KRuP (P4/nmm) was studied in r²SCAN, where its volume equals 28 Å³/atom. Li2AgSn (F-43m) was studied in r²SCAN, where its volume equals 18 Å³/atom. In experiments on Li2AgSn (F-43m), the volume is 17.58 Å³/atom (diffraction). Within r²SCAN, Co6Sc12Te (Im-3, cubic) is found to have a volume of 19 Å³/atom. AlMn8Ca8Si7O32 (P1, triclinic) was studied in HSE06, where its volume equals 13 Å³/atom. Within r²SCAN, TaCuK2O4 (P4/mmm, tetragonal) is found to have a volume of 15 Å³/atom. PtGeS (Pca21, orthorhombic) was studied in HSE06, where its volume equals 17 Å³/atom. Within r²SCAN, B11 AgTi (P4/nmm, tetragonal) is found to have a volume of 17 Å³/atom. In experiments on AgTi (P4/mmm), the volume is 17.17 Å³/atom (diffraction). ZnHg7Rb16F32 (Pmmm, orthorhombic) was studied in r2SCAN0, where its volume equals 20 Å³/atom. Within r²SCAN, Ce2O3 (P-3m1) is found to have a volume of 16 Å³/atom. When Ce2O3 (P321) is measured, the volume is 15.80 Å³/atom (diffraction). Al3IrSc3Si2 (P-62m, hexagonal) was studied in r²SCAN, where its volume equals 17 Å³/atom. Dy3Ni3Cu (Cmcm) was studied in r²SCAN, where its volume equals 18 Å³/atom. Pd24La2Na2As16O (Amm2, orthorhombic) (non-spin-polarized) was studied in r²SCAN, where its volume equals 17 Å³/atom. Within r2SCAN+rVV10, Ta2MgO6 (Pm-3, cubic) is found to have a volume of 12 Å³/atom. As measured, Ta2MgO6 (P42/mnm) has a volume of 11.38 Å³/atom (diffraction). Bi3In2K (P-421m, tetragonal) was studied in r2SCAN+rVV10, where its volume equals 33 Å³/atom. Within r²SCAN, In5Ru6Mo (Cmmm, orthorhombic) is found to have a volume of 16 Å³/atom. Within r2SCAN+rVV10, SnCu2Cs2Te4 (Ibam, orthorhombic) (non-spin-polarized) is found to have a volume of 34 Å³/atom.